## fcc Fe [Fm-3m], -1.5% uniaxial strain along [110]
MS-B86bl results
V/N: 12.0 Å^3/atom
lab value: unstrained Fe (Fm-3m): volume 11.58 Å³/atom (diffraction)

## IrNiSi4 [R-3m]
DFT-r2SCAN results
V/N: 14.2 Å^3/atom

## tetragonal La1 Ni1 Rh1 Sn2 [P4/nmm]
PET-OMat-S (machine-learned potential) results
V/N: 21.2 Å^3/atom

## triclinic As3 Ge2 Hg2 P1 [P1], C2 configuration, 50% heteroatomic pairs
DFT-PBEsol results
V/N: 24.4 Å^3/atom

## monoclinic Ag6 Ge2 O7 [P2<sub>1</sub>]
DFT-HSE06 results
V/N: 15.1 Å^3/atom
lab value: volume 14.50 Å³/atom (diffraction)

## cubic columbium carbide (NbC) [F-43m]
PET-MAD-S 1.6 (machine-learned potential) results
V/N: 14.1 Å^3/atom
lab value: NbC (Fm-3m): volume 11.16 Å³/atom (diffraction)

## cubic Au1 In1 Sb1 [F-43m]
HSE12s results
V/N: 25.1 Å^3/atom

## cubic perovskite potassium manganese trichloride, (111) biaxial strain, ε = -1%
PBEsol+U results
V/N: 24.9 Å^3/atom